Computed values

| compound | symmetry | case | theory | remark | result | observed |
|---|---|---|---|---|---|---|
| rhombohedral AgNi8In3 | R3m, rhombohedral | - | BEEF-vdW | - | electronic density of states near the Fermi level (within about 0.4 eV) 1.080 states/eV per atom | - |
| tetragonal Cs2OsCl2Br4 | I4/mmm, tetragonal | - | DFT-r2SCAN | - | net magnetic moment μ 0.22 μB/atom | - |
| Pb2ZrSnO6 | Pm | - | DFT-PBEsol | - | mh* (harmonic average over directions) 0.897 m_0 | - |
| monoclinic In4AsSb3 | Pc, monoclinic | - | DFT-r2SCAN | - | density ρ 5.574 g/cm³; mean NN distance 2.742 angstrom; lattice parameter a 7.890 angstrom; b 9.134 angstrom; lattice parameter c 7.880 angstrom; lattice parameter β (conventional cell) 109.3 degrees | - |
| 4H-Ge | P6_3/mmc, hexagonal | +3% shear strain between [0001] and [11-20] | DFT-PBEsol | without LO-TO splitting | top zone-centre optical mode 287 1/cm | Ge (Fd-3m): highest zone-centre phonon = 300 cm⁻¹ (at room temperature, by Raman spectroscopy, on intrinsic Ge) |
| cubic H8N2ClF | F-43m, cubic | - | RPA@r2SCAN | - | formation energy per atom -0.67 eV atom⁻¹ | - |
| rhombohedral AgIn2Cl7 | R-3m, rhombohedral | - | DFT-HSE06 | - | calculated minimum direct band gap 1.829 eV | - |
| trigonal AlB5N6 | P3m1, trigonal | at 3 GPa | DFT-PBEsol | - | frequency of the lowest Γ-point optical mode (negative values denote imaginary frequencies) 153.2 1/cm; mean high-frequency relative permittivity 4.839; long-wavelength refractive index n∞ averaged over polarisation directions 2.200; double refraction (ne − no) 0.050 | - |
| hexagonal Ru7Rh | P-6m2, hexagonal | - | MACE-MPA-0 (machine-learned potential) | - | formation energy per atom 0.00 eV atom⁻¹ | - |
| trigonal CV2 | P-3m1, trigonal | -1% biaxial strain in the (11-20) plane | v2-sregTM | - | average Fermi velocity 2.287 10⁵ m/s | - |
| Ir2CoAl2 | I4/mmm | - | optB86b-vdW | - | electronic density of states near the Fermi level (within about 0.2 eV) 1.222 states/eV per atom; spin polarization near EF -63.89 %; maximum site-projected spin moment 1.758 Bohr magnetons | - |
| rhombohedral KNaSr2Cl6 | R3, rhombohedral | +0.75% uniaxial strain along [11-20] | DFT-HSE06 | doubtful | mh* (harmonic average over directions) 2.281 m_0 | - |
| Cd5Sn3 | P4/mmm | - | optB88-vdW | - | electronic density of states near the Fermi level (within about 0.2 eV) 0.425 states/eV per atom | - |
| Be2CuScTe4 | I-42m | - | DFT-PBEsol | - | static k value 11.4 | - |
| triclinic C4H5NO4S | P-1, triclinic | - | r2SCAN+rVV10 | - | bulk modulus B 14 GPa | - |
| rhombohedral Fe4NiGa2 | R-3m, rhombohedral | +0.75% biaxial strain in the (0001) plane | DFT-PBEsol | - | V/N 11.7 Å³ per atom | - |
| defect chalcopyrite HgGa2Se4 | I-4, tetragonal | +3% uniaxial strain along [001] | DFT-r2SCAN | - | V/N 26.3 Å³ per atom | - |
| trigonal HgAsSb | P3m1, trigonal | +2% biaxial strain in the (0001) plane | mBEEF | - | V/N 26.5 Å³ per atom | - |
| cubic ZrB12 | Fm-3m, cubic | - | SevenNet-0 (machine-learned potential) | - | frequency of the lowest Γ-point optical mode (negative values denote imaginary frequencies) 73.68 1/cm | - |
| monoclinic Al2Zr2Se3S3 | Pm, monoclinic | - | DFT (LDA) | - | electronic density of states near the Fermi level (within about 0.2 eV) 0.381 states/eV per atom | - |
| tetragonal FeIr6Cu | P4/mmm, tetragonal | - | DFT (LDA) | doubtful | V/N 13.1 Å³ per atom | - |
| tetragonal SrMoS4 | I4_1/amd, tetragonal | +3% biaxial strain in the (001) plane | vdW-DF-cx | - | effective mass of electrons 0.60 m_0 | - |
| triclinic Nb3VO10 | P1, triclinic | -0.8% biaxial strain in the (001) plane | DFT-r2SCAN | - | V/N 11.5 Å³ per atom | - |
| monoclinic BaSrNb4O12 | P2/m, monoclinic | -2.4% biaxial strain in the (100) plane | DFT-r2SCAN | - | strain energy per atom 9.192 meV atom⁻¹; average in-plane stress (tensile positive) -4.306 GPa | - |